Simulation summary

Crystal & Symmetry & System & Theory & Remark & Result & expt. \\
\hline
GeO$_8$SiZr$_2$ & Imm2, no. 44 & - & DFT-r2SCAN & - & density 5.302 g/cm3; avg. NN distance r$_{NN}$ 1.856 Å; a 6.449 Å; b-axis lattice constant 6.528 Å; c-axis lattice parameter 6.117 Å; ⟨d⟩ from the Zr site to its 6 NNs 2.083 Å & - \\
Al$_8$Fe$_4$Y & I4/mmm, no. 139 & - & DFT-PBEsol & - & electronic DOS in a window of about ±0.4 eV centered on the Fermi energy 0.571 states/eV per atom; DOS spin polarization near E$_F$ -26.70 %; largest single-site spin moment (m$_{max}$) 1.367 μ_B & - \\
Ge3Si5 & Amm2 & on the lattice of Pb3Si5 & DFT-PBEsol & - & electronic DOS in a window of about ±0.2 eV centered on the Fermi energy 0.072 states/eV per atom & - \\
CaGaO$_6$SrTa & I$\bar{4}$, no. 82 & under biaxial strain of +3.6% in the (001) plane & DFT-PBEsol & - & E$_{strained}$ − E$_{unstrained}$ 22.61 meV per atom; mean biaxial stress (tension positive) 8.243 GPa & - \\
Ge$_2$NbSi$_2$W & Cm, no. 8 & under biaxial strain of +2% in the (001) plane & SevenNet-l3i5 (machine-learned potential) & - & average volume per atom 15.2 Å3/atom & - \\
BePb$_4$SSe$_4$ & I4mm, no. 107 & - & rev-vdW-DF2 & - & formation energy from the elements -0.45 eV/atom & - \\
Cd$_4$SeTe$_3$ & P$\bar{4}$3m, no. 215 & under biaxial strain of -1.5% in the (111) plane & DFT (LDA) & - & theoretical E$_g$ 0.45 eV & - \\
Ge & Ia-3 & -1% biaxial strain in the (111) plane & DFT-PBEsol & - & a 6.920 Å; density 5.825 g/cm3; avg. NN distance r$_{NN}$ 2.456 Å; shortest Ge–neighbor distance in the first coordination shell 2.455 Å; longest Ge bond length in the first coordination shell 2.492 Å; perpendicular strain ε$_⊥$ along the (111) normal 0.702 % & Ge (δ, cubic, Ia-3): density = 5846 kg/m³ (metastable, decompressed from high pressure); unstrained Ge (Ia-3): a = 6.932 Å \\
Ge$_3$N$_8$Si$_3$ & C2, no. 5 & under uniaxial strain of -2% in the [001] direction & DFT-PBEsol & - & m$_e$* 0.39 m₀ & - \\
Al$_2$GaIn$_3$P$_6$ & P3m1, no. 156 & - & DFT (LDA) & - & m$_e$* 0.13 m₀ & - \\
wurtzite AlN & P63mc & - & DFT (LDA) & doubtful: it includes the strain energy of another functional's geometry & formation energy from the elements -1.78 eV/atom & formation enthalpy = -318 kJ/mol (hexagonal, 298 K) \\
MoO$_6$W & - & ultrathin sheet, +1.6% in-plane biaxial strain & HSE06@PBE & doubtful & conduction band minimum below the vacuum level 6.12 eV & - \\